1. κ-Hf9SW4: PBE+rVV10L density of states N(E) averaged over approximately E_F ± 0.4 eV 0.820 states/eV per atom
2. rutile (O2Ti): Buckingham (force field) average volume per atom 10.1 Å³/atom; vs experiment: volume 10.41 Å³/atom (diffraction)
3. rock-salt CaO: DFT (r2SCAN) calculated electronic band gap 4.20 eV; vs experiment: band gap 7.0 eV
4. α-OSn, 2D slab, 2 layers: DFT (r2SCAN) electron affinity χ 3.48 eV; vs experiment: OSn (P4/nmm): electron affinity 3.8 eV (printed film about 4 nm thick, UPS)
5. Mg4O5Zn (space group C2/m, monoclinic), (100) slab, 4.3 Å film: SevenNet-l3i5+D3(BJ) (machine-learned potential) surface energy σ 3.26 J/m^2
6. tetragonal O3SrTi: DFT-PBE average volume per atom 12.3 Å³/atom; vs experiment: volume 11.84 Å³/atom (diffraction)
7. Co2RhRu (space group P4/mmm, tetragonal), (110) slab, 3.7 Å film: DFT-PBE workfunction 4.75 eV
8. CGeSiSn (space group P63mc, hexagonal), Al_Ge, 1 in 8: DFT-PBEsol density of states N(E) averaged over approximately E_F ± 0.4 eV 0.111 states/eV per atom
9. CNb (space group F-43m, cubic): DFT-PBEsol lattice parameter a 4.800 angstrom, mass density 6.300 g/cm³, average nearest-neighbour interatomic distance 2.079 angstrom, shortest interatomic distance d_min 2.079 angstrom; vs experiment: CNb (face-centred cubic, Fm-3m): density 7.8 g/cm³
10. B20 GeRu, (001) slab, 7.2 Å film: DFT-PBEsol workfunction 4.70 eV
11. AsMg2RbSe (space group I-4m2, tetragonal), under -1% of biaxial strain in the (001) plane (on the ordered crystal's own axes): DFT-PBEsol lattice parameter a 4.621 angstrom, c-axis length 14.66 angstrom
12. MoReS2Te2 (space group Imm2, orthorhombic): DFT-PBE density of states N(E) averaged over approximately E_F ± 0.4 eV 0.396 states/eV per atom